At the PET-OMat-S (machine-learned potential) level, ordered Hf$_{0.75}$Zr$_{0.25}$O$_{2}$ in No. 25 (+1.6% biaxial strain in the (001) plane, other dimensions held) shows an energy relative to the unstrained cell of 10.29 meV/atom and a mean in-plane stress, positive in tension of 8.764 GPa. According to revTPSS, Al$_{4}$P$_{2}$SeTe in No. 42 (at 3 GPa) has a computed band gap of 0.0 eV. According to PET-OMAD-S (machine-learned potential), TiHfSi in P63/mmc has a volume of 16 Å³/atom. At the mBJ level, AlB$_{2}$N$_{3}$ in No. 44 (+0.75% shear strain between [010] and [001]) shows a computed band gap of 4.5 eV. At the PET-OMat-S+D3(BJ) (machine-learned potential) level, Al$_{3}$O$_{6}$V in No. 146 shows a shear modulus (Hill average) of 119.7 GPa, a Young's modulus (Hill average) of 305.3 GPa, an elastic constant C11 of 412.4 GPa, an elastic constant C12 of 170.7 GPa, an elastic constant C13 of 126.8 GPa and an elastic constant C33 of 375.0 GPa. At the LDA level, BiSbSe$_{3}$ in No. 8 (remark: doubtful: it includes the strain energy of another functional's geometry) shows a formation energy of -0.3 eV/atom. At the MACE-MPA-0 (machine-learned potential) level, ordered Zr$_{0.5}$Ti$_{0.5}$Si in No. 11 (+0.8% biaxial strain in the (001) plane) shows a volume of 16 Å³/atom. At the PBE+D3(BJ) level, ordered Sn$_{0.5}$Si$_{0.5}$C in No. 156 shows a formation energy of 0.4 eV/atom. At the PET-OMAD-S (machine-learned potential) level, In2PAs in P3m1 (remark: without LO-TO splitting) shows a highest zone-center phonon frequency of 297 cm-1. At the HSE06@PBE level, AsK$_{4}$Li$_{2}$P in No. 38 (+3% biaxial strain in the (001) plane, other dimensions held) shows a computed smallest direct gap of 1.439 eV. At the PBE0@PBE level, F$_{3}$LiZn in No. 63 (at 4 GPa) shows a computed smallest direct gap of 8.035 eV. At the MACE-MPA-0 (machine-learned potential) level, Sn in R-3 (remark: doubtful: this method may have relaxed the cell to another structure than the given one) shows an energy relative to the diamond structure of 30.02 meV/atom. At the PBEsol level, NiAs-type manganese selenide (-2% biaxial strain in the (0001) plane) shows a net magnetic moment of 0.0 μB/atom. According to GFN1-xTB (tight binding), WZ indium arsenide (-4.5% biaxial strain in the (0001) plane) has a volume of 27 Å³/atom. In the lab, unstrained InAs (F-43m) shows a volume of 27.79 Å³/atom (diffraction). At the PBEsol level, PtScZn in No. 63 shows a formation energy of -0.9 eV/atom. At the r2SCAN level, 8H-zinc sulphide in No. 186 shows a volume of 20 Å³/atom. In the lab, ZnS (P63mc) shows a volume of 19.71 Å³/atom (8-layer polytype, diffraction). At the rSCAN level, GaGe$_{2}$SbTe$_{5}$ in No. 156 (remark: doubtful: it includes the strain energy of another functional's geometry) shows a formation energy of -0.1 eV/atom. At the LDA level, Cu$_{2}$In in No. 164 (remark: doubtful) shows a mean Fermi velocity of 9.997 10⁵ m/s. At the PBEsol level, GaLa$_{2}$O$_{6}$Ti in No. 123 shows a density of 6.930 g/cm³, a mean distance to the nearest neighbour of 2.096 Å, a lattice constant a of 3.887 Å, a lattice constant c of 7.793 Å and a mean distance from the Ga site to its 6 nearest neighbours of 1.938 Å. According to LDA, ordered WS$_{0.75}$Se$_{1.25}$ in No. 6 (+1.2% shear strain between [010] and [001]) (remark: doubtful) has a mean electron effective mass of 0.63 m_e. According to GFN1-xTB (tight binding), GeSi$_{11}$ in No. 115 (+2.4% biaxial strain in the (001) plane) has a volume of 23 Å³/atom. According to PBE, Ba$_{2}$CaHf$_{3}$O$_{9}$ in No. 38 (+2.4% uniaxial strain along [100], other dimensions held) has a uniaxial stress, positive in tension of 6.632 GPa. According to PBEsol, ordered Hf$_{0.5}$Ti$_{0.5}$O$_{2}$ in No. 109 (+2.25% biaxial strain in the (001) plane, other dimensions held) has a computed band gap of 2.4 eV. Experiment gives Hf0.5Ti0.5O2 (orthorhombic, Pbcn) an optical gap of 3.42 eV (film, as deposited, indirect allowed transition, XPS Hf:Ti 0.48:0.52, optical absorption). According to GFN1-xTB (tight binding), C$_{4}$HfSi$_{3}$ in No. 156 (at 10 GPa) (remark: doubtful) has a hole mass (harmonic mean over directions) of 3.596 m_e. At the PET-MAD-S 1.6 (machine-learned potential) level, ordered Sc$_{0.75}$Al$_{0.25}$N in No. 221 shows a formation energy of -1.9 eV/atom. According to PBEsol, CrKLaO$_{3}$ in No. 5 (+1.6% biaxial strain in the (001) plane) has a net magnetic moment of 0.0 μB/atom. At the PBEsol level, HfO$_{6}$Sr$_{2}$Ti in No. 99 shows a formation energy of -3.4 eV/atom. At the LDA level, MoN$_{2}$Zr in No. 156 (+2.25% shear strain between [0001] and [1-100]) shows a density of states within about 0.4 eV of the Fermi level of 0.425 states/eV per atom. According to PBEsol, AsGa$_{6}$P$_{4}$Sb in No. 6 (on the lattice of In6P4SbAs) has a mean distance to the nearest neighbour of 2.551 Å and a mean distance from the Ga site to its 4 nearest neighbours of 2.608 Å. According to optB86b-vdW, D019 Fe$_{3}$Ge in No. 194 has a net magnetic moment of 1.5 μB/atom. Measurements on it find a saturation moment per atom of 1.43 μB (Ni3Sn type). According to PBEsol, Au2TiCO in Amm2 has a net magnetic moment of 0.0 μB/atom. According to MACE-MPA-0 (machine-learned potential), CoFeTe2 in Imm2, orthorhombic has a formation energy of 0.0 eV/atom.